Calculated properties

Q: What does DFT-LDA give for KCl?
A: The calculated Eg^dir is 5.117 eV.
When it is measured, the band gap is 8.2 eV.

Q: What does PBE+D3(BJ) give for willemite-II Si3N4?
A: The calculated Eg^dir is 4.289 eV.
When Si3N4 (cubic spinel, Fd-3m) is measured, the band gap is 4.8 eV (powder, soft X-ray absorption and emission spectroscopy).

Q: What does PBE0@PBE give for hexagonal GeSb4Te7 (+2% biaxial strain in the (0001) plane) (remark: doubtful: the step to a band edge, which was taken from another method's bands, may not hold here)?
A: The calculated Eg^dir is 0.626 eV.

Q: What does HSE06@PBE give for ordered In0.5Al0.5S0.75Se0.25 (space group Pm, no. 6) (+1.5% biaxial strain in the (010) plane, other dimensions held)?
A: The calculated Eg^dir is 2.740 eV.

Q: What does HSE06 hybrid DFT give for ordered InSe0.75S0.25 (space group R3m, no. 160) (-1.6% biaxial strain in the (0001) plane)?
A: The calculated Eg^dir is 1.083 eV.

Q: What does HSE06@PBE give for InGa3B4O12 (space group R32) (-0.8% biaxial strain in the (0001) plane)?
A: The calculated Eg^dir is 4.424 eV.

Task: estimate the MS2 result for ScInO3 (space group R32) (+2% biaxial strain in the (0001) plane).
Answer: calculated Eg^dir 3.064 eV

Q: What does DFT (PBEsol) give for Zn4SnSiO8 (space group I-4) (on the lattice of Zn4GeSiO8)?
A: The calculated Eg^dir is 1.919 eV.

Task: estimate the GW (G0W0@PBE) result for KMgScN2 (space group P-4m2, no. 115) (+1.6% uniaxial strain along [001]).
Answer: calculated Eg^dir 3.356 eV

Q: What does HSE06@PBE give for stishovite (SiO2) (space group P42/mnm)?
A: The calculated Eg^dir is 7.980 eV.
In the lab, it shows an optical gap of 8.75 eV (single crystal, 290 K, optical absorption threshold).

Q: What does HSE06@PBE give for ordered Mg0.5Cd0.5SnO3 (space group R3, no. 146) (-2% biaxial strain in the (0001) plane)?
A: The calculated Eg^dir is 3.360 eV.

Q: What does PBE0@PBE give for Ta2O5 (space group Cmmm, no. 65) (+0.75% uniaxial strain along [010])?
A: The calculated Eg^dir is 5.242 eV.
When unstrained Ta2O5 (Amm2) is measured, the band gap is 4.0 eV (powder, diffuse reflectance).

Q: What does DFT (PBE) give for ordered In0.5Ga0.5P0.5As0.5 (space group P-4m2, no. 115) (-3.6% biaxial strain in the (110) plane, other dimensions held)?
A: The calculated Eg^dir is 0.574 eV.

Task: estimate the r2SCAN+D3(BJ) result for HgSiO3 (space group R32, no. 155).
Answer: calculated Eg^dir 0.975 eV

Q: What does GW (G0W0@LDA) give for InP (-2% biaxial strain in the (001) plane)?
A: The calculated Eg^dir is 1.035 eV.
Experiment gives unstrained InP (F-43m) a band gap of 1.34 eV (298 K).

Task: estimate the HSE06@PBE result for K4BeAs2 (space group R-3m).
Answer: calculated Eg^dir 1.616 eV